Calculated properties

Crystal & Space group & Case & experimental value & Functional & Remark & Result \\
\hline
Ta2PdS6 & C2/m & +3% biaxial strain in the (100) plane & unstrained Ta2PdS6 (C2/m): volume = 19.25 Å³/atom (diffraction) & HSE06+D3(BJ) & - & mean atomic volume 19.0 Å³ per atom \\
Sb2AsTe & R-3m & - & - & PET-OMat-S (machine-learned potential) & without LO-TO splitting & highest-frequency Γ mode without LO–TO splitting 145 cm^-1 \\
RuCoAl$_{2}$ & P4/mmm & - & - & DFT-r2SCAN & - & DOS within ~0.2 eV of E$_{F}$ 0.559 states/eV per atom; average electron speed at the Fermi level 4.526 10⁵ m/s \\
Y$_{2}$Co$_{6}$Al$_{3}$B & P-6m2 & in the unit cell of Y$_{2}$Ir$_{6}$Al$_{3}$B & - & DFT (LDA) & - & net magnetization 0.00 Bohr magnetons per atom \\
Li$_{5}$HF$_{4}$ & R-3m & - & - & mBJ & - & theoretical smallest valence-to-conduction band gap at the same k-point 9.242 eV \\
Zr$_{3}$Pd$_{2}$NiAl$_{3}$ & P-62m & +0.5% uniaxial deformation along [11-20] & - & DFT-r2SCAN & - & mean transverse normal strain -0.172 % \\
BaWO4 & I41/amd & - & - & DFT-PBEsol & - & G$_{VRH}$ 15.30 GPa; polycrystalline Young's modulus (Hill) 42.18 GPa; single-crystal elastic constant C11 103.1 GPa; single-crystal elastic constant C12 20.71 GPa; single-crystal elastic constant C13 35.87 GPa \\
BaMnSb$_{2}$O$_{8}$ & C2/m & moments aligned in the same direction & - & DFT-r2SCAN & - & net magnetization 0.25 Bohr magnetons per atom \\